DFT results

## CaPdAlSi2 (space group I-4m2, No. 119)
N12 results
heat of formation: -0.68 eV per atom

## Hf2ZnC (space group R-3m, No. 166)
HSE06 results
remark: doubtful: it includes the strain energy of another functional's geometry
heat of formation: -0.64 eV per atom

## TaNb2Mo3 (space group Cmm2, No. 35)
SevenNet-l3i5 (machine-learned potential) results
heat of formation: -0.10 eV per atom

## Ba4SO3 (space group Cmce, No. 64)
r2SCAN results
heat of formation: -2.57 eV per atom

## FeSi-type PdGa
N12 results
remark: doubtful: it includes the strain energy of another functional's geometry
heat of formation: -0.77 eV per atom
observed: formation enthalpy = -143 kJ/mol, or -0.742 eV per atom (give or take 0.024, by high-temperature direct synthesis calorimetry)

## Hf2IrSi2 (space group Immm, No. 71)
r2SCAN+SOC results
remark: doubtful: it includes the strain energy of another functional's geometry
heat of formation: -0.99 eV per atom

## Mg4NbRh5 (space group P4/mmm, No. 123)
PET-OMAD-S (machine-learned potential) results
heat of formation: -0.44 eV per atom

## CeO (space group Fm-3m)
LDA results
remark: doubtful: it includes the strain energy of another functional's geometry
heat of formation: -3.22 eV per atom

## MoReS4 (space group Pc, No. 7), sheet, 1 layer
r2SCAN+D3(BJ) results
heat of formation: -0.65 eV per atom

## CoGaGe (space group F-43m, No. 216)
BEEF-vdW results
remark: doubtful: it includes the strain energy of another functional's geometry
heat of formation: -0.09 eV per atom

## BaZrNb2O8 (space group P-3m1)
PBEsol results
heat of formation: -2.95 eV per atom

## LaTiSb2 (space group P4/nmm, No. 129)
r2SCAN results
heat of formation: -0.93 eV per atom

## Ir8Al (space group I4/mmm, No. 139)
TM results
remark: doubtful: it includes the strain energy of another functional's geometry
heat of formation: -0.10 eV per atom

## InSbTe2S (space group Cm, No. 8)
PET-OMat-S+D3(BJ) (machine-learned potential) results
heat of formation: -0.27 eV per atom

## MgLa2HfO6 (space group R-3)
PBEsol results
heat of formation: -3.38 eV per atom

## ScCr2Ga4 (space group I4/mmm, No. 139)
HSE06 results
remark: doubtful: it includes the strain energy of another functional's geometry
heat of formation: -0.17 eV per atom

## Rb2LiRhBr6 (space group P-3m1, No. 164)
TM results
remark: doubtful: it includes the strain energy of another functional's geometry
heat of formation: -1.42 eV per atom

## ZrSnS4 (space group Cm, No. 8), sheet, 1 layer
r2SCAN+D3(BJ) results
heat of formation: -1.10 eV per atom

## Mg2SiO4 (dimagnesium silicate) (space group Fddd, No. 70)
HSE06 results
heat of formation: -2.84 eV per atom
observed: Mg2SiO4 (Pnma): formation enthalpy = -2174 kJ/mol (298 K)

## Ga7Te10 (space group R32)
BEEF-vdW results
remark: doubtful: it includes the strain energy of another functional's geometry
heat of formation: -0.33 eV per atom
observed: formation enthalpy = -958 kJ/mol, or -0.584 eV per atom (relying on a tabulated enthalpy of Ga₂Te₃, at 298 K, by the electromotive force method)

## ordered Ba0.75Sr0.25O2 (space group Fmmm, No. 69)
PBEsol results
heat of formation: -1.97 eV per atom

## chalcopyrite copper indium selenide (space group I-42d, No. 122)
SevenNet-l3i5 (machine-learned potential) results
heat of formation: -0.44 eV per atom
observed: formation enthalpy = -200 kJ/mol

## Ba4Mg4AlGa3 (space group I4mm)
r2SCAN results
heat of formation: -0.33 eV per atom

## GaAlAsSb (space group Pmm2, No. 25)
PET-OMAD-S (machine-learned potential) results
heat of formation: -0.24 eV per atom